Q: What does LAK give for B5P2AsSb2 [R3m] (R3m ordering, 12% unlike pairs)?
A: The theoretical band gap Eg is 0.81 eV.

Task: estimate the DFT (PBEsol) result for YSc2AlN4 [Cm] (remark: doubtful).
Answer: mean electronic dielectric constant ε∞ 9.961 and directionally averaged long-wavelength refractive index 3.156

Task: estimate the DFT (PBEsol) result for SnGe3 [R3m].
Answer: theoretical band gap Eg 0.00 eV

Q: What does DFT (PBEsol) give for ZrNbCAs [P-3m1]?
A: The theoretical band gap Eg is 0.00 eV.

Task: estimate the r2SCAN0 result for the indium chromium oxide In2CrO6 [I-42m].
Answer: theoretical band gap Eg 3.91 eV

Experimentally, unstrained HfCoGa2 (I4mm) has a volume of 15.17 Å³/atom (diffraction).
Task: estimate the r2SCAN meta-GGA result for the Hf-Co-Ga compound HfCoGa2 [Cmcm] (+1% isotropic strain within the (100) plane).
Answer: volume per atom 15.0 Å3/atom

Task: estimate the DFT (PBEsol) result for the Mg-Hf-Al compound Mg2HfAl [P4/mmm] (keeping the Mg2HfIn lattice).
Answer: mean density of states in a window of roughly ±0.2 eV centred on EF 0.453 states/eV per atom and mean Fermi speed 5.128 10⁵ m/s

Task: estimate the r2SCAN+D3(BJ) result for the copper fluoride CuF2 [Cmce] (remark: not the ground state; doubtful).
Answer: unit-cell edge length b 5.567 Å

Q: What does MACE-MPA-0 (machine-learned potential) give for the barium titanium aluminum oxide BaTi2AlO6 [Cm]?
A: The formation energy from the elements is -2.94 eV/atom.

Task: estimate the HSE06 hybrid DFT result for MgIn2O4 [Cmce].
Answer: theoretical band gap Eg 2.26 eV

Task: estimate the DFT (PBEsol) result for the Hf-Ir-Al compound HfIr5Al4 [P4/mmm] (uniaxial strain ∥ [001]: +0.75%).
Answer: mean density of states in a window of roughly ±0.2 eV centred on EF 0.220 states/eV per atom, elastic strain energy 0.582 meV/atom and uniaxial tensile stress (negative in compression) 1.944 GPa

Q: What does r2SCAN meta-GGA give for the yttrium carbide YC [Cmcm]?
A: The mean density of states in a window of roughly ±0.2 eV centred on EF is 0.432 states/eV per atom and the mean Fermi speed is 4.921 10⁵ m/s.

Task: estimate the SOGGA result for the Fe-Pt-Al compound Fe2PtAl3 [P4/mmm] (uniaxially strained by +2% along [100], zero transverse strain).
Answer: theoretical band gap Eg 0.00 eV

Task: estimate the DFT (PBEsol) result for the titanium gold arsenide TiAu5As [P4/mmm].
Answer: volume per atom 18.1 Å3/atom

Q: What does PET-OMat-S (machine-learned potential) give for FeCo9Pd2 [P3m1]?
A: The min. optical phonon freq. at Γ (imag. as negative) is 35.10 cm^-1.

Task: estimate the r2SCAN-L result for the lithium copper chloride Li3CuCl4 [R3m].
Answer: volume per atom 19.6 Å3/atom

Q: What does MACE-MPA-0 (machine-learned potential) give for the barium nickel silver silicide Ba2NiAg3Si2 [P3m1]?
A: The min. optical phonon freq. at Γ (imag. as negative) is 36.78 cm^-1.

Task: estimate the DFT (PBEsol) result for IrBiSe [P213].
Answer: electron band mass 0.29 m_0

Task: estimate the DFT (PBEsol) result for Sc2TeS [P4/mmm].
Answer: volume per atom 21.1 Å3/atom

Task: estimate the MGGAC result for Mg2HfZrN4 [P2/m] (-2% biaxial strain in the (001) plane).
Answer: reciprocal of the direction-averaged inverse hole effective mass 0.500 m_0

Task: estimate the PBEsol+DMFT result for the Mo-Ru compound Mo2Ru [I4/mmm].
Answer: largest lasting magnetic moment of any d shell in the paramagnetic regime 0.197 Bohr magnetons, maximum short-time (τ = 0) d-shell moment 1.753 Bohr magnetons and quasi-particle mass in units of the bare band mass 1.184

Task: estimate the PET-OMat-S (machine-learned potential) result for Sc3Zr3MnSb2 [P-62m] (at 2 GPa).
Answer: volume per atom 21.5 Å3/atom

Task: estimate the SevenNet-l3i5 (machine-learned potential) result for the magnesium gallium tin nitride MgGa2SnN4 [Pmm2] (uniaxial strain ∥ [010]: -2.4%).
Answer: volume per atom 12.9 Å3/atom

Task: estimate the HSE06 hybrid DFT result for the titanium molybdenum carbide Ti2MoC2 [P-6m2] (remark: doubtful: it includes the strain energy of another functional's geometry).
Answer: formation energy from the elements -0.58 eV/atom

Q: What does PET-OMAD-S (machine-learned potential) give for the Sc-Pd-Ga compound Sc3Pd2Ga4 [P-6]?
A: The volume per atom is 17.0 Å3/atom.

Task: estimate the HSE06+D3 result for C2H7N3O2 [P-1].
Answer: maximum distance from N to its first-shell neighbors 1.446 Å

Task: estimate the AM05 result for ordered Cd0.5Zn0.5Te [P-4m2].
Answer: electron band mass 0.07 m_0

Task: estimate the DFT-LDA result for the lanthanum indium tungsten oxide LaInWO6 [P312].
Answer: theoretical band gap Eg 2.63 eV

Q: What does PET-OMat-S (machine-learned potential) give for the samarium manganese germanide SmMnGe [P4/nmm]?
A: The min. optical phonon freq. at Γ (imag. as negative) is 89.52 cm^-1.

Task: estimate the HSE06+D3(BJ) result for the tin tungsten sulfide SnW2S8 [P-3m1] (remark: doubtful: it includes the strain energy of another functional's geometry).
Answer: formation energy from the elements -0.09 eV/atom

Task: estimate the r2SCAN meta-GGA result for the Mn-Au-Ag compound Mn2Au4Ag3 [C2/m].
Answer: theoretical band gap Eg 0.00 eV

Task: estimate the r2SCAN meta-GGA result for Ba2Cu2PAs [P-6m2] (-1.5% biaxial strain in the (10-10) plane).
Answer: theoretical band gap Eg 0.00 eV